compound & symmetry & case & experiment & method & remark & result \\
\hline
As2 Ga4 P1 Sb1 & I$\bar{4}$, No. 82 & -1% uniaxial deformation along [110] & - & LC-ωPBE & - & calculated lowest direct band-gap energy E$_{dir}$ 5.611 eV; ΔE vs. the undeformed cell 1.021 meV/atom; uniaxial tensile stress (negative in compression) -1.484 GPa \\
C5 Si4 Ti1 & P3m1, No. 156 & - & - & DFT-LDA & - & calculated lowest direct band-gap energy E$_{dir}$ 1.165 eV \\
Rb4BeP2 & R-3m & - & - & HSE06 hybrid DFT & - & calculated lowest direct band-gap energy E$_{dir}$ 1.699 eV \\
ordered Mg$_{0.5}$Zn$_{0.5}$O & C2/m, No. 12 & at a pressure of 2.5 GPa & Mg0.5Zn0.5O (alloy, P63mc): band gap = 4.5 eV (film) & HSE06 hybrid DFT & - & calculated lowest direct band-gap energy E$_{dir}$ 4.359 eV \\
Be1 S1 Te1 Zn1 & R3m, No. 160 & -0.8% uniaxial deformation along [0001] & - & HSE06 hybrid DFT & - & calculated lowest direct band-gap energy E$_{dir}$ 1.826 eV \\
LiCd2GaTe4 & I-42m & - & - & AM05 & - & calculated lowest direct band-gap energy E$_{dir}$ 1.300 eV \\
Li2SnF6 & P-31m & - & - & HSE06 hybrid DFT & - & calculated lowest direct band-gap energy E$_{dir}$ 7.839 eV \\
Be1 Se2 Te3 Zn4 & Cm, No. 8 & - & - & DFT (PBEsol) & - & calculated lowest direct band-gap energy E$_{dir}$ 1.168 eV \\
Al3 As1 P1 Sb1 & C222, No. 21 & -3% uniaxial deformation along [010] & - & evGW0@r2SCAN & - & calculated lowest direct band-gap energy E$_{dir}$ 1.882 eV \\
Na2RbPS4 & I-42m & - & - & r2SCAN+SOC & - & calculated lowest direct band-gap energy E$_{dir}$ 3.030 eV \\
S & Cmme & at 1 GPa & - & HSE06+D3 & - & calculated lowest direct band-gap energy E$_{dir}$ 1.707 eV \\
Hf2Ti2SSe7 & P3m1 & +1% biaxial strain in the (0001) plane & - & HSE06+D3(BJ) & - & calculated lowest direct band-gap energy E$_{dir}$ 0.614 eV; ΔE vs. the undeformed cell 2.123 meV/atom; mean in-plane stress σ$_∥$ (positive = tensile) 1.556 GPa \\
Ag1 Po1 Rb1 & P4/nmm, No. 129 & - & - & SOGGA & doubtful: the gap is so narrow that the bands may be crossed or inverted & calculated lowest direct band-gap energy E$_{dir}$ 0.046 eV \\
Ca2 S1 Se2 Sr1 & Immm, No. 71 & biaxially strained by -3.6% in the (001) plane, cell otherwise fixed & - & r2SCAN+D3(BJ) & - & calculated lowest direct band-gap energy E$_{dir}$ 2.921 eV \\
As1 Rh1 Se1 & Pca2$_1$, No. 29 & - & - & DD-RSH-CAM+SOC & - & calculated lowest direct band-gap energy E$_{dir}$ 1.821 eV \\
Li1 O1 S1 Y1 & P4/nmm, No. 129 & - & - & HSEsol & - & calculated lowest direct band-gap energy E$_{dir}$ 3.962 eV \\
O3 Sn1 Ti1 & P2$_1$/m, No. 11 & - & - & LC-ωPBE & - & calculated lowest direct band-gap energy E$_{dir}$ 8.232 eV \\
Al1 In3 P2 Sb2 & Cm, No. 8 & - & - & HSE06 hybrid DFT & - & calculated lowest direct band-gap energy E$_{dir}$ 0.814 eV; hole effective mass m$_h$* harmonically averaged over directions 0.147 m_e \\
Hf1 Mg1 O6 Sc2 & R$\bar{3}$, No. 148 & - & - & DFT-LDA & - & calculated lowest direct band-gap energy E$_{dir}$ 4.635 eV \\
Br2 Ca1 & R$\bar{3}$m, No. 166 & cell parameters taken from CaCl$_2$ & - & DFT-LDA & - & calculated lowest direct band-gap energy E$_{dir}$ 4.145 eV \\
Cs1 Te1 & Pbam, No. 55 & - & - & r2SCAN meta-GGA & - & calculated lowest direct band-gap energy E$_{dir}$ 1.373 eV \\
CaMg2Te3 & P-3m1 & - & - & HSE06 hybrid DFT & - & calculated lowest direct band-gap energy E$_{dir}$ 2.459 eV \\
monoclinic CaGe$_2$O$_5$ & - & - & - & r2SCAN+D3(BJ) & - & calculated lowest direct band-gap energy E$_{dir}$ 3.588 eV \\
Ba2 Cu2 S1 Se1 Te1 & Cm, No. 8 & under biaxial strain of +1% in the (001) plane & - & M06-2X & - & calculated lowest direct band-gap energy E$_{dir}$ 4.139 eV \\